Cu2BiSbS4 in No. 11, +2.4% uniaxial strain along [010] by DFT-PBE -> volume 22.1 Å³ per atom
MnS in No. 225 by PET-OMat-S (machine-learned potential) (remark: not the ground state) -> volume 15.4 Å³ per atom [lab value: volume = 17.82 Å³/atom (diffraction)]
Sc2YN3 in No. 164 by DFT-PBEsol -> volume 12.2 Å³ per atom
O3-NaCoO2 in R-3m by PET-MAD-S 1.6+D3(BJ) (machine-learned potential) -> volume 9.2 Å³ per atom
Na2Mn2AsSb in No. 99, +2.4% uniaxial strain along [110] by PET-OMat-S (machine-learned potential) -> volume 20.5 Å³ per atom
Cd2SeS in No. 31, +1% biaxial strain in the (001) plane by revPBE -> volume 28.4 Å³ per atom
Hg4SeTe3 in No. 160 by PET-MAD-S 1.6+D3(BJ) (machine-learned potential) -> volume 33.4 Å³ per atom
MoSnS2Se2 in No. 156 by rev-vdW-DF2 -> volume 21.7 Å³ per atom
InScZnO4 in No. 160, -1% biaxial strain in the (0001) plane by SevenNet-l3i5 (machine-learned potential) -> volume 12.9 Å³ per atom
Fe3Se4 in No. 12, no spin by DFT (LDA) -> volume 14.7 Å³ per atom [lab value: Fe3Se4 (C2/m): volume = 17.70 Å³/atom (diffraction)]
Ba2MnVO6 in No. 25, -3% biaxial strain in the (001) plane by CHGNet 0.3.0 (machine-learned potential) -> volume 13.4 Å³ per atom
Mo2CoNiSi2 in R-3m, -1.5% uniaxial strain along [11-20] by PET-OMat-S (machine-learned potential) -> volume 14.6 Å³ per atom
SiMo4Ge7 in No. 6, +0.5% biaxial strain in the (001) plane by DFT-PBEsol -> volume 15.4 Å³ per atom
PbGe in No. 216, at 4 GPa by DFT (LDA) -> volume 28.5 Å³ per atom
Au in Fm-3m by DFT-PBE (remark: doubtful) -> volume 18.2 Å³ per atom [lab value: volume = 16.96 Å³/atom (diffraction)]
Ni3PSn2Cl in No. 160, +2% uniaxial strain along [11-20] by PET-OMat-S (machine-learned potential) -> volume 17.0 Å³ per atom